First-principles data

crystal; symmetry; case; functional; remark; result; experiment
rhombohedral Mg2PCl; R3m, rhombohedral; S_Cl center, 1 out of 7; PBE+D3; doubtful: it includes the strain energy of another functional's geometry; energy of substitution 0.16 eV; -
alpha-LiBi; -; (110) slab, 7.1 Å thick; LDA; doubtful: it includes the strain energy of another functional's geometry; surface energy σ 0.62 J m⁻²; -
LaZnSbO; -; (100) film, about 8 Å thick (on the ordered crystal's own axes), with P for the outermost Sb; HSE06; -; conduction band minimum below the vacuum level 1.68 eV; -
orthorhombic Sn3Si3Ge10; Imm2, orthorhombic; -; PBEsol; doubtful: it includes the strain energy of another functional's geometry; formation enthalpy 0.06 eV per atom; -
tetragonal SnS2; I-42d, tetragonal; (110) slab, 10.8 Å thick; PBE+D3; -; calculated smallest direct gap 1.549 eV; bulk SnS2 (P-3m1): smallest direct gap = 2.88 eV (optical measurement)
SnSi2Ge; P3m1; -; PBEsol; -; "ρ 4.261 g/cm³; average nearest-neighbor distance 2.461 Å; a 4.066 Å; cell length c 6.736 Å; mean bond length at the Si site for 4-fold coordination 2.504 Å; mean bond length at the Ge site for 4-fold coordination 2.455 Å"; -
cristobalite-type GeO2; P41212, tetragonal; (100) slab, 7.4 Å thick; PET-MAD-S 1.6+D3(BJ) (machine-learned potential); -; surface energy σ 0.66 J m⁻²; -
orthorhombic TiWO5; Pmn21, orthorhombic; (100) slab, 7.6 Å thick; revPBE; -; ionization potential 6.59 eV; -